Within vdW-DF3-opt2, cubic perovskite barium zirconium oxide (remark: without LO-TO splitting) is found to have a top zone-centre optical mode of 504 cm⁻¹. Experimentally, it has a highest zone-centre phonon of 516 cm⁻¹ (cubic perovskite, single crystal, infrared reflectivity with Kramers-Kronig analysis).

Within optB86b-vdW, cubic boron monophosphide (remark: without LO-TO splitting) is found to have a top zone-centre optical mode of 801 cm⁻¹. Experimentally, BP (F-43m) has a highest zone-centre phonon of 794 cm⁻¹ (zinc blende, 300 K, Raman scattering).

Within DFT-PBEsol, CoTiO3 (R-3) (remark: without LO-TO splitting) is found to have a top zone-centre optical mode of 647 cm⁻¹. In experiments on it, the highest zone-centre phonon is 695 cm⁻¹ (powder, Raman spectroscopy).

Within PBE+D3, double perovskite cesium sodium iron chloride (remark: without LO-TO splitting) is found to have a top zone-centre optical mode of 280 cm⁻¹. As measured, it has a highest zone-centre phonon of 299.7 cm⁻¹ (single crystal, 110 K, polarised Raman scattering).

Within r²SCAN0, Ta3N5 (Cmcm) (remark: without LO-TO splitting) is found to have a top zone-centre optical mode of 930 cm⁻¹. Measurements on Ta3N5 (orthorhombic Ta3N5, Cmcm) find a highest zone-centre phonon of 910 cm⁻¹ (film, 300 K, Raman spectroscopy).

spinel LiTi₂O₄ was studied in PET-OMat, harmonic, on a structure that the potential relaxed and DFT didn't (remark: without LO-TO splitting), where its top zone-centre optical mode equals 602 cm⁻¹. Experiment gives LiTi2O4 (Fd-3m) a highest zone-centre phonon of 625.4 cm⁻¹ (film, 294 K, polarised Raman scattering).

Within optB86b-vdW, inverse spinel diiron nickel tetraoxide (No. 74) (remark: without LO-TO splitting) is found to have a top zone-centre optical mode of 614 cm⁻¹. Experiment gives NiFe2O4 (alloy, Fd-3m) a highest zone-centre phonon of 705 cm⁻¹ (295 K, polarized Raman).

rock-salt potassium bromide was studied in vdW-DF3-opt2 (remark: without LO-TO splitting), where its top zone-centre optical mode equals 122 cm⁻¹. Experiment gives KBr (Fm-3m) a highest zone-centre phonon of 115 cm⁻¹ (film, far-infrared transmission).

Within DFT-HSE06, zinc-blende copper monochloride (No. 216) (remark: without LO-TO splitting) is found to have a top zone-centre optical mode of 146 cm⁻¹. Measurements on CuCl (F-43m) find a highest zone-centre phonon of 173 cm⁻¹ (single crystal, 80 K, Raman).

Within B3LYP, ilmenite magnesium titanium trioxide (remark: without LO-TO splitting) is found to have a top zone-centre optical mode of 716 cm⁻¹. In experiments on it, the highest zone-centre phonon is 714 cm⁻¹ (powder, 293 K, Raman spectroscopy).

Within vdW-DF3-opt2, α-Sn (Fd-3m) (remark: without LO-TO splitting) is found to have a top zone-centre optical mode of 176 cm⁻¹. Experiment gives Sn (diamond cubic (alpha-Sn), Fd-3m) a highest zone-centre phonon of 198 cm⁻¹ (film, 300 K, Raman spectroscopy).

Within MS2, fluorite calcium difluoride (remark: without LO-TO splitting) is found to have a top zone-centre optical mode of 322 cm⁻¹. In experiments on it, the highest zone-centre phonon is 323 cm⁻¹ (fluorite, single crystal, 300 K, Raman spectroscopy).